DFT results

| crystal | symmetry | case | theory | remark | result | experiment |
|---|---|---|---|---|---|---|
| ZrPdSn | F-43m | - | PBE0 | - | theoretical VBM–CBM gap 1.29 eV | - |
| Ba$_3$PbTi$_4$O$_{12}$ | #107 | - | PBE | - | ρ 6.088 g cm⁻³; mean nearest-neighbour distance 2.059 Å; cell length a 7.921 Å; unit-cell parameter c 8.716 Å; mean Pb–neighbor distance (4 nearest neighbors) 2.504 Å; mean Ba–neighbor distance (4 nearest neighbors) 2.802 Å | - |
| NaBiO$_2$ | #15 | (001) face, thickness t = 7.2 Å | PBE | - | surface formation energy 0.35 J/m² | - |
| In$_4$AlP$_5$ | #8 | neutral phosphorus-site vacancy (site 2 of 5), 30 atoms per supercell, pure elements as reference | r²SCAN | - | defect formation energy 2.83 eV | - |
| SnGeN2 | Ima2 | (010) surface, 11.5 Å film | HSE06@PBE | - | electron affinity 3.47 eV | - |
| WReO$_6$ | #123 | substitutional chlorine impurity at the oxygen site (next to 2 W), 8.33% Cl-doped | PBE | - | density of states N(E) averaged over approximately E$_F$ ± 0.4 eV 0.236 states/eV per atom | - |
| alpha-PbO | - | two-dimensional (2D) nanosheet, 3 ML | LDA | - | theoretical VBM–CBM gap 1.65 eV | bulk PbO (P4/nmm): band gap 1.94 eV (300 K, optical absorption) |
| Hf$_4$TiC$_5$ | #12 | (100) face, thickness t = 4.6 Å | PBE | - | work function φ 4.06 eV | - |
| WMoN$_2$ | #194 | - | r²SCAN | - | cell length a 2.838 Å; unit-cell parameter c 11.51 Å | - |
| ZrO$_2$ | #137 | (100) face, thickness t = 3.6 Å | PBE0@PBE | - | theoretical VBM–CBM gap 6.13 eV | bulk ZrO2 (tetragonal, P42/nmc): band gap 5.8 eV |
| Sn$_2$GeSi | #156 | neutral silicon-site vacancy (next to 1 Ge and 3 Sn), 32 atoms per supercell, pure elements as reference | LAK | doubtful: it includes the strain energy of another functional's geometry | defect formation energy 1.12 eV | - |
| CdCl$_2$ | #166 | two-dimensional (2D) nanosheet, 1L nanosheet | PBE+D3(BJ) | - | mean nearest-neighbour distance 2.660 Å; distance between the outermost atomic planes 2.916 Å; cell length a 3.854 Å | - |
| tetragonal WSi2 | I4/mmm | (001) surface, 3.9 Å film | LDA | - | work function φ 4.68 eV | WSi2 (I4/mmm): work function 4.7 eV (300 K) |
| WMo5 | P2/m | - | PBEsol | - | volume 15.4 Å^3/atom | - |
| TiNbO$_4$ | #119 | - | PBEsol | - | volume 12.1 Å^3/atom | - |
| In$_3$Ga$_2$ | #139 | - | PET-OMat-S (machine-learned potential) | - | ΔE$_f$ 0.02 eV/atom | - |
| BN | #187 | two-dimensional (2D) nanosheet, 2 ML | rVV10 | doubtful | electron affinity 1.42 eV | BN (cubic, F-43m): electron affinity -0.3 eV |
| Hf$_3$ZrC$_2$N$_2$ | #25 | neutral nitrogen-site vacancy (next to 6 Hf), 32 atoms per supercell, pure elements as reference | r²SCAN | - | defect formation energy 4.06 eV | - |
| RbKCl$_2$ | #123 | (110) face, thickness t = 19.7 Å | PBE | - | mean nearest-neighbour distance 3.235 Å; film thickness (nucleus to nucleus) 16.54 Å; minimum interatomic distance 3.159 Å | - |
| SnSi$_5$Ge$_6$ | #156 | - | PBE | - | cell length a 4.038 Å; unit-cell parameter c 19.78 Å | - |
| In$_2$Te$_5$ | #36 | two-dimensional (2D) nanosheet, 2 ML | PBE+D3 | - | IP 4.95 eV | - |
| Hf2Sn2Se3S5 | Cm | - | PBE | doubtful: it includes the strain energy of another functional's geometry | ΔE$_f$ -0.88 eV/atom | - |
| chalcopyrite AgGaS$_2$ | #122 | (110) face, thickness t = 18.0 Å | PBE+D3(BJ) | - | IP 5.76 eV | - |
| BiSbS$_3$ | - | two-dimensional (2D) nanosheet | MACE-MPA-0 (machine-learned potential) | - | ΔE$_f$ -0.30 eV/atom | - |
| Bi3SbSe3Te3 | Cm | - | PET-MAD-S 1.6+D3(BJ) (machine-learned potential) | - | G$_{Hill}$ 17.75 GPa; Hill Young's modulus E$_H$ 44.93 GPa; highest zone-center phonon frequency of the computed cell 178.2 cm⁻¹; energy relative to the composition-weighted average of Sb$_4$Se$_3$Te$_3$ and Bi$_4$Se$_3$Te$_3$ in their C2/m forms -2.005 meV atom⁻¹; Poisson's ratio (Hill) 0.266 | - |
| NaCl-type HfC | - | substitutional zirconium impurity at the hafnium site, sublattice concentration 1/16 | PBE | - | substitution energy 0.20 eV | - |
| Ni2AuSn | Cmcm | (001) surface, 8.6 Å film | PBEsol | - | work function φ 4.83 eV | - |
| CsCl-type LiHg | - | substitutional lead impurity at the mercury site, sublattice concentration 1/16 | PBEsol | - | substitution energy 0.29 eV | - |
| GeSi$_{11}$ | #25 | neutral silicon-site vacancy (site 6 of 7), simulation box of 24 atoms | rSCAN | doubtful | net spin magnetisation per cell 0.247 μ_B; largest atomic spin magnetic moment 0.028 μ_B | - |
| Mg$_3$ZnCd$_2$S$_3$Se$_3$ | #157 | - | PBEsol | - | directionally averaged hole effective mass (harmonic mean) 0.345 m₀; G$_{Hill}$ 17.57 GPa; Hill Young's modulus E$_H$ 47.70 GPa; highest zone-center phonon frequency of the computed cell 326.0 cm⁻¹; energy relative to the composition-weighted average of MgZnSSe and MgCdSSe in their P3m1 forms -4.310 meV atom⁻¹; Poisson's ratio (Hill) 0.358 | - |
| PtCu$_2$ | #11 | (001) face, thickness t = 12.8 Å | PET-OMAD-S (machine-learned potential) | - | surface formation energy 1.43 J/m² | - |
| Zr$_2$CN | #166 | substitutional sulfur impurity at the nitrogen site, sublattice concentration 1/7 | PBEsol | - | cell length a 3.295 Å; unit-cell parameter c 16.18 Å; ⟨d$_{NN}$⟩ (dopant site, 6-fold coordination) 2.474 Å; volumetric strain based on volume per atom 3.116 % | - |